{"compound": "W2TeO9", "space_group": "Cmmm", "method": "DFT (PBE)", "mean atomic volume [A^3/atom]": 15.2}
{"compound": "pyrite-type MgTe2", "space_group": "Pa-3", "system": "(111)-plane biaxial strain: +1.5%", "experiment": "unstrained MgTe2 (Pa-3): volume = 28.89 Å³/atom (diffraction)", "method": "PET-OMat-S+D3(BJ) (machine-learned potential)", "mean atomic volume [A^3/atom]": 28.9}
{"compound": "SnInLa4Si4", "space_group": "P4/m", "system": "at 3 GPa", "method": "DFT (r2SCAN)", "mean atomic volume [A^3/atom]": 24.5}
{"compound": "NbHfN2", "space_group": "P4/mmm", "method": "PET-MAD-S 1.6 (machine-learned potential)", "mean atomic volume [A^3/atom]": 11.2}
{"compound": "Ga6Y", "space_group": "Pm-3m", "experiment": "Ga6Y (P4/nbm): volume = 19.07 Å³/atom (diffraction)", "method": "DFT (r2SCAN)", "mean atomic volume [A^3/atom]": 28.5}
{"compound": "ZrS2", "space_group": "Pa-3", "method": "DFT (LDA)", "mean atomic volume [A^3/atom]": 20.1}
{"compound": "PbZn2SeTe2", "space_group": "Cm", "method": "MACE-MPA-0 (machine-learned potential)", "mean atomic volume [A^3/atom]": 32.0}
{"compound": "BaAl2PbO6", "space_group": "P4/mmm", "method": "DFT (PBE)", "mean atomic volume [A^3/atom]": 11.6}
{"compound": "Nb3Ti2N5", "space_group": "R-3m", "system": "(11-20)-plane biaxial strain: +0.5%", "method": "MACE-MPA-0 (machine-learned potential)", "mean atomic volume [A^3/atom]": 10.4}
{"compound": "SnCdO3", "space_group": "R32", "system": "(11-20)-plane biaxial strain: -0.8%", "method": "CHGNet 0.3.0 (machine-learned potential)", "mean atomic volume [A^3/atom]": 13.4}
{"compound": "SiH", "space_group": "P-3m1", "experiment": "volume = 17.15 Å³/atom (diffraction)", "method": "r2SCAN+D3(BJ)", "mean atomic volume [A^3/atom]": 15.9}
{"compound": "W2B", "space_group": "I4/mcm", "system": "(001)-plane biaxial strain: -2%", "experiment": "unstrained W2B (I4/mcm): volume = 12.26 Å³/atom (diffraction)", "method": "PET-OMat-S (machine-learned potential)", "mean atomic volume [A^3/atom]": 12.2}